DFT results

- rock salt CaS in Fm$\bar{3}$m: PBEsol directionally averaged lattice thermal conductivity κ$_L$ at 300 K 27.40 W/(m·K), lattice thermal conductivity (κ$_{xx}$ + κ$_{yy}$ + κ$_{zz}$)/3 at 300 K with one isotope per element 29.46 W/(m·K)
- Mg2SiO4 in Fd-3m, -1.6% biaxial strain in the (001) plane: PET-MAD-S 1.6 (machine-learned potential) directionally averaged lattice thermal conductivity κ$_L$ at 300 K 36.49 W/(m·K), basal-plane (⊥ c) lattice thermal conductivity at T = 300 K 38.04 W/(m·K), lattice thermal conductivity parallel to c (300 K) 33.38 W/(m·K), lattice thermal conductivity (κ$_{xx}$ + κ$_{yy}$ + κ$_{zz}$)/3 at 300 K with one isotope per element 37.66 W/(m·K); vs measured: unstrained Mg2SiO4 (forsterite, Pnma): thermal conductivity 3.3 W/(m K) (ceramic)
- PbFCl-type SrFCl: PET-OMAD-S+D3(BJ) (machine-learned potential) directionally averaged lattice thermal conductivity κ$_L$ at 300 K 3.793 W/(m·K), basal-plane (⊥ c) lattice thermal conductivity at T = 300 K 4.398 W/(m·K), lattice thermal conductivity parallel to c (300 K) 2.582 W/(m·K), lattice thermal conductivity (κ$_{xx}$ + κ$_{yy}$ + κ$_{zz}$)/3 at 300 K with one isotope per element 3.824 W/(m·K)
- CaF2 in Fm-3m, -0.5% biaxial strain in the (001) plane: PET-OMat-S (machine-learned potential) directionally averaged lattice thermal conductivity κ$_L$ at 300 K 7.352 W/(m·K), basal-plane (⊥ c) lattice thermal conductivity at T = 300 K 7.122 W/(m·K), lattice thermal conductivity parallel to c (300 K) 7.812 W/(m·K), lattice thermal conductivity (κ$_{xx}$ + κ$_{yy}$ + κ$_{zz}$)/3 at 300 K with one isotope per element 7.380 W/(m·K); vs measured: unstrained CaF2 (Fm-3m): thermal conductivity 10.1 W/(m K) (300 K); unstrained CaF2 (fluorite, Fm-3m): thermal conductivity 9.71 W/(m K), thermal conductivity 10 W/(m K) (273 K)
- barium magnesium antimonide (BaMg$_2$Sb$_2$) in P$\bar{3}$m1: PET-MAD-S 1.6+D3(BJ) (machine-learned potential) directionally averaged lattice thermal conductivity κ$_L$ at 300 K 6.593 W/(m·K), basal-plane (⊥ c) lattice thermal conductivity at T = 300 K 6.588 W/(m·K), lattice thermal conductivity parallel to c (300 K) 6.603 W/(m·K), lattice thermal conductivity (κ$_{xx}$ + κ$_{yy}$ + κ$_{zz}$)/3 at 300 K with one isotope per element 6.705 W/(m·K)
- antifluorite Li$_2$Te in Fm$\bar{3}$m, [111] axis strained uniaxially by +2.4%: PET-OMAD-S+D3(BJ) (machine-learned potential) directionally averaged lattice thermal conductivity κ$_L$ at 300 K 9.030 W/(m·K), basal-plane (⊥ c) lattice thermal conductivity at T = 300 K 8.686 W/(m·K), lattice thermal conductivity parallel to c (300 K) 9.717 W/(m·K), lattice thermal conductivity (κ$_{xx}$ + κ$_{yy}$ + κ$_{zz}$)/3 at 300 K with one isotope per element 9.674 W/(m·K)
- 3R-CuGaO$_2$, [0001] axis strained uniaxially by +2.4%: PET-OMat-S+D3(BJ) (machine-learned potential) directionally averaged lattice thermal conductivity κ$_L$ at 300 K 21.81 W/(m·K), basal-plane (⊥ c) lattice thermal conductivity at T = 300 K 16.36 W/(m·K), lattice thermal conductivity parallel to c (300 K) 32.70 W/(m·K), lattice thermal conductivity (κ$_{xx}$ + κ$_{yy}$ + κ$_{zz}$)/3 at 300 K with one isotope per element 22.14 W/(m·K)
- chalcopyrite NaPN$_2$, +4.5% (001) biaxial strain: PET-OMAD-S (machine-learned potential) directionally averaged lattice thermal conductivity κ$_L$ at 300 K 14.42 W/(m·K), basal-plane (⊥ c) lattice thermal conductivity at T = 300 K 16.42 W/(m·K), lattice thermal conductivity parallel to c (300 K) 10.41 W/(m·K), lattice thermal conductivity (κ$_{xx}$ + κ$_{yy}$ + κ$_{zz}$)/3 at 300 K with one isotope per element 14.43 W/(m·K)